Computed values

[PBE] α-silver gallium oxide in R-3m: isotropic shear modulus = 46.7 GPa, Young's modulus of a randomly oriented polycrystal = 126 GPa, isotropic Poisson's ratio = 0.346, elastic tensor component C11 = 219 GPa, elastic tensor component C12 = 80.9 GPa, elastic tensor component C13 = 68.4 GPa
[r2SCAN+rVV10] tetragonal tungsten disilicide: isotropic shear modulus = 211 GPa, Young's modulus of a randomly oriented polycrystal = 489 GPa, isotropic Poisson's ratio = 0.158, elastic tensor component C11 = 457 GPa, elastic tensor component C12 = 123 GPa, elastic tensor component C13 = 100 GPa; vs measured: shear modulus = 204 GPa, Young's modulus = 467.9 GPa, Poisson's ratio = 0.15 (single crystal, ultrasonic pulse echo at room temperature), C11 = 442.8 GPa, C12 = 121.7 GPa, C13 = 81 GPa
[vdW-DF-cx] akimotoite (MgSiO3) in R-3: isotropic shear modulus = 124 GPa, Young's modulus of a randomly oriented polycrystal = 308 GPa, isotropic Poisson's ratio = 0.239, elastic tensor component C11 = 431 GPa, elastic tensor component C12 = 143 GPa, elastic tensor component C13 = 75.8 GPa; vs measured: shear modulus = 132 GPa (akimotoite), Poisson's ratio = 0.24 (akimotoite), C11 = 472 GPa (ilmenite, single crystal), C12 = 153 GPa (single crystal, Brillouin spectroscopy at room conditions), C13 = 78 GPa (single crystal, Brillouin spectroscopy at room conditions); MgSiO3 (phase not stated): Young's modulus = 90 GPa (ceramic)
[PBE+D3] MgIn2S4 in Imma: isotropic shear modulus = 26.1 GPa, Young's modulus of a randomly oriented polycrystal = 69.8 GPa, isotropic Poisson's ratio = 0.337
[r2SCAN+rVV10] monoclinic arsenic telluride: isotropic shear modulus = 18.3 GPa, Young's modulus of a randomly oriented polycrystal = 44.6 GPa, isotropic Poisson's ratio = 0.216, elastic tensor component C11 = 39.6 GPa, elastic tensor component C12 = 8.2 GPa, elastic tensor component C13 = 8.7 GPa
[revPBE] Ti2CS in P63/mmc: isotropic shear modulus = 128 GPa, Young's modulus of a randomly oriented polycrystal = 308 GPa, isotropic Poisson's ratio = 0.200, elastic tensor component C11 = 319 GPa, elastic tensor component C12 = 91.6 GPa, elastic tensor component C13 = 94.8 GPa; vs measured: shear modulus = 125 GPa (211 MAX phase), Young's modulus = 290 GPa (211 MAX phase), Poisson's ratio = 0.16 (211 MAX phase)
[r2SCAN] siderite (iron carbonate): isotropic shear modulus = 46.6 GPa, Young's modulus of a randomly oriented polycrystal = 124 GPa, isotropic Poisson's ratio = 0.334, elastic tensor component C11 = 227 GPa, elastic tensor component C12 = 119 GPa, elastic tensor component C13 = 82.2 GPa; vs measured: shear modulus = 51 GPa (siderite, isotropic polycrystal average), Poisson's ratio = 0.32 (siderite, isotropic polycrystalline average), C11 = 229 GPa (by Brillouin spectroscopy), C12 = 112 GPa (by Brillouin spectroscopy), C13 = 75 GPa (by Brillouin spectroscopy); FeCO3 (siderite, R-3c): Young's modulus = 125 GPa (film, 298 K, average, polycrystalline corrosion scale grown on carbon steel, Vickers micro-indentation)
[revTPSS] aluminum oxyhydroxide (AlO(OH)) in Pmn21: isotropic shear modulus = 134 GPa, Young's modulus of a randomly oriented polycrystal = 317 GPa, isotropic Poisson's ratio = 0.181, elastic tensor component C11 = 409 GPa, elastic tensor component C12 = 71.8 GPa, elastic tensor component C13 = 101 GPa; vs measured: shear modulus = 145.2 GPa (single crystal, Brillouin scattering)
[PBE] forsterite (Mg2SiO4) in Pnma: isotropic shear modulus = 73.1 GPa, Young's modulus of a randomly oriented polycrystal = 182 GPa, isotropic Poisson's ratio = 0.243, elastic tensor component C11 = 183 GPa, elastic tensor component C12 = 66.8 GPa, elastic tensor component C13 = 60.6 GPa; vs measured: shear modulus = 81 GPa (forsterite), Young's modulus = 201.39 GPa (forsterite), Poisson's ratio = 0.24 (forsterite)
[r2SCAN] tetragonal molybdenum disilicide: isotropic shear modulus = 196 GPa, Young's modulus of a randomly oriented polycrystal = 454 GPa, isotropic Poisson's ratio = 0.156, elastic tensor component C11 = 420 GPa, elastic tensor component C12 = 115 GPa, elastic tensor component C13 = 93.6 GPa; vs measured: shear modulus = 166.5 GPa (tetragonal, sample density 6.041 g/cm3, about 97% dense), Young's modulus = 440 GPa (at room temperature), Poisson's ratio = 0.165 (tetragonal), C11 = 410 GPa (C11b, single crystal, 0 K values), C12 = 104.2 GPa, C13 = 87.5 GPa (C11b, single crystal, 0 K values)
[LDA] bcc tungsten: isotropic shear modulus = 161 GPa, Young's modulus of a randomly oriented polycrystal = 417 GPa, isotropic Poisson's ratio = 0.295, elastic tensor component C11 = 574 GPa, elastic tensor component C12 = 221 GPa, elastic tensor component C13 = 221 GPa; vs measured: shear modulus = 160.6 GPa (bcc), Young's modulus = 411 GPa (bcc), Poisson's ratio = 0.28 (wire), C11 = 521 GPa (single crystal), C12 = 205 GPa (cubic, single crystal, 298 K, adiabatic)
[BLYP] perovskite NaOsO3: isotropic shear modulus = 85.9 GPa, Young's modulus of a randomly oriented polycrystal = 215 GPa, isotropic Poisson's ratio = 0.252, elastic tensor component C11 = 253 GPa, elastic tensor component C12 = 69.5 GPa, elastic tensor component C13 = 123 GPa